Simulation summary

r2SCAN meta-GGA predicts that Ti$_{2}$GeO$_{6}$ (space group P-31m, No. 162) has an E$_{form}$ of -2.69 eV/atom.
rVV10 predicts that TiAsH (space group F-43m, No. 216) has an E$_{form}$ of 0.03 eV/atom.
DFT (PBEsol) predicts that TiNi$_{2}$Pb (space group Fm-3m, No. 225) (remark: without LO-TO splitting) has a top zone-centre optical mode of 185 cm⁻¹.
r2SCAN meta-GGA predicts that L12 TaRh$_{3}$ (space group Pm-3m, No. 221) (-1.2% uniaxial strain parallel to [001]) has a calculated density of 14.16 g cm⁻³, an average nearest-neighbour interatomic distance of 2.721 Å, a shortest center-to-vertex distance in the Rh coordination polyhedron of 2.721 Å, a maximum first-shell bond length around rhodium of 2.743 Å and an average transverse strain of 0.379 %.
DFT (PBEsol) predicts that In$_{3}$GaAl$_{2}$Sb$_{6}$ (space group Pmm2, No. 25) has a speed of sound (shear waves, polycrystal) of 2.169 km/s and a θ$_{D}$ from the mean sound velocity of 227.3 K.
In experiments on Zn2GeO4 (R-3), the volume is 13.41 Å³/atom (diffraction). PET-OMat-S (machine-learned potential) predicts that Zn2GeO4 (space group I-42m) has an atomic volume of 13.7 Å³/atom.
r2SCAN meta-GGA gives WTiSi$_{2}$ (space group P4mm, No. 99) (lattice fixed to that of WMoSi$_{2}$) a bulk resistivity at room temperature of 15.9 μΩ cm.
MACE-MPA-0 (machine-learned potential) gives SnSi$_{7}$ (space group R3, No. 146) (+4.5% isotropic strain within the (0001) plane) an E$_{strained}$ − E$_{unstrained}$ of 30.25 meV per atom and a direction-averaged in-plane stress σ$_{ip}$ (positive for tension) of 5.096 GPa.